First-principles data

With DD-r²SCANH, we obtain for CaHgO<sub>2</sub> [R-3m, #166] ([11-20] axis strained by +4.5%, remaining dimensions unchanged) a computed minimum direct band gap of 5.337 eV.
With HSE06 hybrid DFT, we obtain for Rb<sub>2</sub>TeBr<sub>4</sub> [I4/mmm, #139] a lowest q = 0 optical phonon frequency ν<sub>opt</sub> (minus sign if imaginary) of 29.03 cm⁻¹.
In experiments on ZnO (P63mc), the volume is 11.90 Å³/atom (293 K, diffraction). With PBEsol+D3(BJ), we obtain for ZnO (zinc(II) oxide) [R3m, #160] a cell volume per atom of 11 Å³ per atom.
Calculations on Sr2ZnAsBi [Cmc21] with DFT (PBEsol) yield a bulk modulus B<sub>0</sub> of 36 GPa.
Calculations on Lu<sub>4</sub>Au<sub>3</sub>Li [P4/mmm, #123] (at the lattice parameters of Y<sub>4</sub>Au<sub>3</sub>Li) with PET-OMat-S (machine-learned potential) (remark: without LO-TO splitting) yield a highest-frequency Γ mode without LO–TO splitting of 276 cm⁻¹.
Calculations on Hf<sub>3</sub>Pt<sub>2</sub>SSe<sub>9</sub> [P3m1, #156] with rVV10 yield a cell volume per atom of 24 Å³ per atom.
Calculations on YNiB<sub>2</sub> [Amm2, #38] with MACE-MPA-0 (machine-learned potential) yield a lowest q = 0 optical phonon frequency ν<sub>opt</sub> (minus sign if imaginary) of 136.0 cm⁻¹.
Calculations on LuRhPtAu [Pmmm, #47] (at the lattice parameters of ScRhPtAu) with DFT-LDA yield an electronic DOS in a window of about ±0.2 eV centered on the Fermi energy of 0.761 states/eV per atom and a ⟨v<sub>F</sub>⟩ of 3.409 10⁵ m/s.